DFT results

When Na2Mg(SeO4)2·2H2O in P-1 is calculated with DD-r²SCANH with spin-orbit coupling, the calculated band gap is 8.51 eV.
When magnesium iodide in Fd-3m, #227 is calculated with PBEsol's harmonic phonons, and in part a learned potential's expansion of a structure that it relaxed and DFT didn't, the band gap zero-point renormalisation (ZPR) is -132 meV, the Eg(300 K) − Eg(static) is -252 meV and the temperature derivative of the energy gap around 300 K is -0.603 meV/K.
When ScKS2 in R-3m, #166 is calculated with DFT-HSE06, the calculated smallest direct band-gap energy Eg,dir is 3.72 eV.
When litharge-type stannous oxide is calculated with DFT-PBE, the calculated smallest direct band-gap energy Eg,dir is 1.93 eV. As measured, it has a smallest direct gap of 2.5 eV.
When ClOF3 in Cm is calculated with DFT-r2SCAN, the average volume per atom is 15.1 Å3/atom.
When Ti2PtO6 in P-31m, #162 is calculated with r²SCAN+rVV10, the formation energy is -2.27 eV/atom.
We ran r²SCAN+rVV10 on cesium triiodide in R-3m, #166 and found that its average volume per atom is 45.5 Å3/atom. Experiment gives CsI3 (Pnma) a volume of 47.45 Å³/atom (diffraction).
We ran r²SCAN+U+V on AlFe3Li4O8 in R-3m, #166 and found that its mean r2SCAN linear-response U is 4.64 eV and its r2SCAN linear-response inter-site V averaged over the ligands is 0.69 eV.
We ran DFT-r2SCAN on an Al3ReTi4(001) slab in I4/mmm, #139 and found that its surface energy per unit area is 1.84 J/m2.
When cubic antiperovskite CuNi3N is calculated with DFT-PBE, the B0 is 201 GPa.
We ran r²SCAN+rVV10 on WSeBr4 in I4, #79 and found that its net magnetic moment μ is 0.00 Bohr magnetons per atom.
We ran DFT-r2SCAN on PuBaF6 in C2, #5 (remark: the magnetic order is undecided) and found that its net magnetic moment μ is 0.50 Bohr magnetons per atom.
We ran DFT-r2SCAN on TlGd2CaN in P4/mmm, #123 and found that its D_calc is 8.20 g/cc, its atomisation energy per atom is 4.39 eV/atom and its electronic density of states at the Fermi level N(EF) is 0.09 per eV per atom.
When GaZnSc2 in Amm2, #38 is calculated with DFT-r2SCAN, the average volume per atom is 19.3 Å3/atom.
We ran DFT-r2SCAN on Mo2Cs3Br9 in R3m, #160 and found that its average volume per atom is 34.6 Å3/atom. Experimentally, Mo2Cs3Br9 (P63/mmc) has a volume of 33.06 Å³/atom (diffraction).
We ran DFT-PBEsol on NiMg2Si in P63/mmc, #194 and found that its average volume per atom is 16.2 Å3/atom.